Computed values

[evGW@r2SCAN] monoclinic Ba4Sr3MgSi4 (#6): computed VBM–CBM gap = 0.31 eV
[HSE03] rhombohedral ordered Mg0.2Zn0.8S0.6Te0.4 (#160), (11-20) surface plane, 6.0 Å film: computed VBM–CBM gap = 2.89 eV
[HSE06] cubic PdTl2Cl6 (#225) (remark: doubtful: two programs disagree under PBEsol): computed VBM–CBM gap = 2.26 eV
[GGA-PBEsol] tetragonal NdCoSb2 (#129): computed VBM–CBM gap = 0.00 eV
[HSE12] Ga4NAs2Sb (I-42m): computed VBM–CBM gap = 1.30 eV
[LDA] monoclinic BiSO3F (#11): computed VBM–CBM gap = 2.84 eV
[HSE06] trigonal Cd2ZnS2Te (#156): computed VBM–CBM gap = 0.53 eV
[HSE06] tetragonal VSn2 (#140), (101) surface plane, 4.1 Å film: computed VBM–CBM gap = 0.00 eV
[GGA-PBEsol] tetragonal Rb2SrSnTe4 (#121), (001) surface plane, 15.9 Å film: computed VBM–CBM gap = 0.99 eV
[HSE06] Sr4PbS5 (I4/m): computed VBM–CBM gap = 3.13 eV
[HSE06] tetragonal Hf5NbIn2 (#139), (100) surface plane, 6.5 Å film: computed VBM–CBM gap = 0.00 eV
[r²SCAN] tetragonal TiMo2 (#139), (110) surface plane, 6.6 Å film: computed VBM–CBM gap = 0.00 eV
[r2SCANh] tetragonal ordered Al0.75Ga0.25N (#121): computed VBM–CBM gap = 4.67 eV; vs observed: Al0.75Ga0.25N (alloy, wurtzite, P63mc): band gap 5.25 eV (film, 300 K, deep-UV photoluminescence)
[HSE06] tetragonal SrLaNiO4 (#107), (100) surface plane, 5.7 Å film: computed VBM–CBM gap = 0.00 eV
[r²SCAN] orthorhombic CrIr (#51), (100) surface plane, 12.5 Å film: computed VBM–CBM gap = 0.00 eV
[HISS] Ir3PtAl4 (P4/mmm), (110) surface, 10.3 Å film: computed VBM–CBM gap = 0.00 eV
[GGA-PBEsol] In3Al2P4Sb (R3m), (11-20) surface, 4.1 Å film: computed VBM–CBM gap = 1.74 eV
[LDA] La8Sb2Te4SeS (C2/m): computed VBM–CBM gap = 0.00 eV
[r²SCAN] tetragonal TaRu3Si2 (#123), (110) surface plane, 8.2 Å film: computed VBM–CBM gap = 0.00 eV
[HSEsol] tetragonal MgLaCu2Al (#119), (100) surface plane, 4.1 Å film: computed VBM–CBM gap = 0.00 eV
[r²SCAN] Mn2Co2Ni2Au2N (Fmmm): computed VBM–CBM gap = 0.00 eV
[HSE06] trigonal Ta2TiSiC4 (#156), (11-20) surface plane, 8.2 Å film: computed VBM–CBM gap = 0.00 eV
[GGA-PBEsol] monoclinic Pb6Se5Te (#12), (010) surface plane, 19.6 Å film: computed VBM–CBM gap = 0.19 eV
[r²SCAN] MgRuGa, (110)-oriented film, about 14 Å thick, with In for the outermost Ga: computed VBM–CBM gap = 0.00 eV